DFT results

Task: estimate the HSE06 result for MgHg4Te5 (space group Cmc21).
Answer: calculated band-gap energy 0.6 eV

Task: estimate the DD-r2SCANH with spin-orbit coupling result for CsV3O8 (space group P21/m).
Answer: calculated band-gap energy 4.4 eV

Task: estimate the HSE06 result for Si2Se (space group Pmmn).
Answer: calculated band-gap energy 0.2 eV

Q: What does r²SCAN give for Y4Sb3Se (space group R-3m)?
A: The calculated band-gap energy is 0.0 eV.

Task: estimate the HSE06 result for Li2CoO2 (space group P-3m1).
Answer: calculated band-gap energy 4.2 eV

Q: What does G0W0 with spin-orbit coupling give for CdGa2GeN4 (space group I-42m)?
A: The calculated band-gap energy is 2.6 eV.

Task: estimate the G0W0 with spin-orbit coupling result for La4Ga2O9 (space group P21/c).
Answer: calculated band-gap energy 5.8 eV

Task: estimate the DD-RSH-CAM with spin-orbit coupling result for SnGeS3 (space group P21/c).
Answer: calculated band-gap energy 2.5 eV
Experimentally, it has a band gap of 2.23 eV.

Task: estimate the HSE06 result for FeGa15Si8Te8 (space group C2).
Answer: calculated band-gap energy 0.6 eV

Task: estimate the r²SCAN result for Y2Ta3Ge4 (space group Pnma).
Answer: calculated band-gap energy 0.0 eV

Task: estimate the HSE06 with spin-orbit coupling result for Sr3PdAs2 (space group Pnma).
Answer: calculated band-gap energy 0.6 eV

Q: What does HSE06 give for trirutile MgSb2O6?
A: The calculated band-gap energy is 3.2 eV.
In the lab, it shows an optical gap of 4.05 eV (the middle of three measurements from 3.86 to 4.3 eV, at an unstated temperature).

Q: What does HSE06 give for Ta3Zn3N (space group Fd-3m)?
A: The calculated band-gap energy is 0.0 eV.

Q: What does HSE06 give for Cs2Ti4O9 (space group C2/m)?
A: The calculated band-gap energy is 4.8 eV.

Task: estimate the HSE06 result for Zn2TeS (space group Cm).
Answer: calculated band-gap energy 2.1 eV
When ZnS0.5Te0.5 (alloy) is measured, the band gap is 2.36 eV.

Task: estimate the HSE06 result for Mg8CrIr7F48 (space group R-3).
Answer: calculated band-gap energy 1.4 eV

Q: What does r2SCAN0 give for Ba9Ca17VO27 (space group P3m1)?
A: The calculated band-gap energy is 2.9 eV.

Task: estimate the GW (G0W0@r2SCAN) result for Nd5AgSe8 (space group I-4) (remark: 4f levels left out).
Answer: calculated band-gap energy 2.5 eV

Task: estimate the HSE06 result for Bi2TeS2 (space group R3m).
Answer: calculated band-gap energy 1.3 eV

Task: estimate the HSE06 result for AgIn7Te4Se16 (space group I-4).
Answer: calculated band-gap energy 0.0 eV

Q: What does r2SCAN+rVV10 give for SrGeSe2 (space group Pmc21)?
A: The calculated band-gap energy is 0.9 eV.

Q: What does HSE06 give for PbPtSe (space group P213)?
A: The calculated band-gap energy is 0.1 eV.

Task: estimate the HSE06 result for Mg4ZnO5 (space group I4/m).
Answer: calculated band-gap energy 5.2 eV

Q: What does DD-r2SCANH with spin-orbit coupling give for ZrSnO4 (space group Cmmm)?
A: The calculated band-gap energy is 4.9 eV.

Q: What does HSE06 give for CuZn8Ta15N32 (space group C2)?
A: The calculated band-gap energy is 0.7 eV.

Task: estimate the r²SCAN result for Ba5Bi3 (space group P63/mcm).
Answer: calculated band-gap energy 0.1 eV

Task: estimate the HSE06 result for stannite-type CuZn2GaSe4.
Answer: calculated band-gap energy 1.8 eV

Task: estimate the r²SCAN result for TiV2S3 (space group Pnma) (ISPIN = 1).
Answer: calculated band-gap energy 0.0 eV

Q: What does HSE06 give for alpha-Co2P2O7?
A: The calculated band-gap energy is 4.7 eV.

Q: What does HSE06 give for BaSiTeO6 (space group P312)?
A: The calculated band-gap energy is 5.4 eV.

Q: What does HSE06 give for CsTl2Bi2Br9 (space group P-3m1)?
A: The calculated band-gap energy is 3.1 eV.

Task: estimate the G0W0 with spin-orbit coupling result for LaTaN3 (space group P21/c).
Answer: calculated band-gap energy 1.2 eV